- cubic C4 Cu1 In1 N4 (space group P$\bar{4}$3m): RS-DDH calculated band gap 6.3 eV
- orthorhombic Ni1 Si1 V1 (space group Pnma): PBEsol+DMFT calculated band gap 0.0 eV
- hexagonal Al1 B1 Ba1 F2 O3 (space group P6$_{3}$/m): DFT-HSE06 calculated band gap 8.2 eV; vs experiment: Al1 B1 Ba1 F2 O3 (P-62c): optical gap = 7.52 eV (UV absorption edge)
- K4Ta3NbO12 (space group Im-3m), +2% biaxial strain in the (111) plane, other dimensions held: r2SCAN+rVV10 calculated band gap 2.2 eV
- orthorhombic Cu1 In2 S4 Ti1 (space group Amm2), lattice parameters set to In$_{2}$CuMnS$_{4}$ values: HSEsol calculated band gap 0.0 eV
- rhombohedral Hg8 Se1 Te7 (space group R3m): MGGAC calculated band gap 0.2 eV
- rhombohedral In1 Nb3 Ru4 (space group R$\bar{3}$m): DFT-HSE06 calculated band gap 0.0 eV
- monoclinic In1 La2 Si2 (space group C2/m), lattice parameters set to La$_{2}$CdSi$_{2}$ values: vdW-DF-cx calculated band gap 0.0 eV
- orthorhombic Fe2 Ni1 (space group Immm), (010) plane strained biaxially by -1%: PBEsol+DMFT calculated band gap 0.0 eV
- orthorhombic C2 Cl4 N3 P1 (space group Cmcm), P = 1 GPa: HSE06+D3 calculated band gap 4.8 eV
- trigonal Al4 As5 B2 P1 (space group P3m1): GW (G0W0@HSE06) calculated band gap 1.4 eV
- orthorhombic S1 Se1 Sn1 (space group Pbcm): rVV10 calculated band gap 1.1 eV; vs experiment: S1 Se1 Sn1 (alloy, P-3m1): band gap = 1.59 eV (nanostructure, diffuse reflectance)
- Ti4SnS10 (space group C2/m), on the lattice of Hf4SnS10: HSE06+D3(BJ) calculated band gap 1.2 eV
- hexagonal Co1 Ir1 Nb1 (space group P6$_{3}$/mmc): BEEF-vdW calculated band gap 0.0 eV
- tetragonal CuSO$_{4}$ (copper(II) sulfate) (space group I$\bar{4}$), lattice parameters set to AgSO$_{4}$ values: evGW0@r2SCAN (remark: doubtful: the cells may be in different spin or electronic states, so their differences needn't come from the stated change) calculated band gap 4.7 eV
- triclinic C$_{6}$H$_{6}$N$_{4}$O$_{2}$ (space group P$\bar{1}$), (001) plane strained biaxially by -3%: r2SCAN+D3(BJ) calculated band gap 2.6 eV
- trigonal Ba1 Bi1 O6 Rh1 (space group P$\bar{3}$1m): AM05 calculated band gap 0.0 eV
- tetragonal As1 K1 Mg1 O4 (space group I$\bar{4}$): DFT-HSE06 calculated band gap 5.8 eV
- orthorhombic Ga1 In1 S3 (space group Cmc2$_{1}$), [001] axis strained uniaxially by -1%: GLLB-SC calculated band gap 3.3 eV; vs experiment: unstrained Ga1 In1 S3 (P61): band gap = 2.73 eV (imaging spectroscopic ellipsometry)
- tetragonal Mn4 S1 Se2 Te1 (space group I$\bar{4}$2m): PBEsol+DMFT (remark: not the ground state) calculated band gap 2.4 eV
- Pd4In3Sn2Sb (space group P3m1), on the lattice of Au4In3Sn2Sb: MS0 calculated band gap 0.0 eV
- triclinic Mo1 Se6 V2 (space group P$\bar{1}$), C2/m-ordered: r2SCAN+D3(BJ) calculated band gap 0.0 eV
- triclinic C$_{12}$H$_{12}$N$_{2}$O$_{2}$ (space group P$\bar{1}$), P = 3 GPa: HISS+SOC calculated band gap 0.8 eV
- orthorhombic Al1 Cu3 Nb1 (space group Cmcm), [001] axis strained uniaxially by -1.5%: DFT-HSE06 calculated band gap 0.0 eV